First-principles data

1. Cl₆SiY₄ (space group Pbam): r2SCAN+rVV10 magnetic moment 0.00 μ_B/atom
2. chalcopyrite CuGaSe₂ (space group I4̄2d): r²SCAN calculated density 5.54 g/cc, E_compound − E_competing phases -42 meV per atom, cohesive energy Ec 3.52 eV per atom [experimental value: density = 5.56 g/cm³ (chalcopyrite), cohesive energy = 3.456 eV per atom (mass spectrometry)]
3. double perovskite BiCl₆Cs₂Na: r2SCAN+rVV10 calculated electronic band gap 4.18 eV [experimental value: optical gap = 3.1 eV (powder, diffuse reflectance)]
4. Cl₂HK (space group Pnnm): r²SCAN electronic dielectric permittivity εel (r2SCAN meta-GGA) 2.20
5. CIr₇Ru₂ (space group P6̄m2): r²SCAN magnetic moment 0.00 μ_B/atom
6. BrCs₄F₂ (space group R3̄m): r2SCAN+rVV10 energy width ΔE of the transparent range above the lowest plasmon resonance 5.58 eV, bandwidth of hyperbolic dispersion 0.72 eV, chroma C* 25, CIELAB L* 34, CIELAB red–green component -1, yellowness (b*) 25
7. BaNa₄P₂ (space group R3̄m): evGW0 from r2SCAN Eg^dir (evGW₀) 2.10 eV
8. O₇V₂Zr (space group R3̄m): HSE magnetic moment 0.00 μ_B/atom
9. Br₇In₃S (space group P3m1): r2SCAN+rVV10 magnetic moment 0.00 μ_B/atom
10. O₆Pb₂TaY (space group Fm3̄m): HSE calculated smallest valence-to-conduction band separation at the same k-point 3.39 eV
11. AlCTi₂ MAX phase (space group P6₃/mmc): r2SCAN+rVV10 E_form -0.80 eV per atom
12. Ca5Sb6P2 (space group C2/m): r²SCAN V/N 30.2 Å³ per atom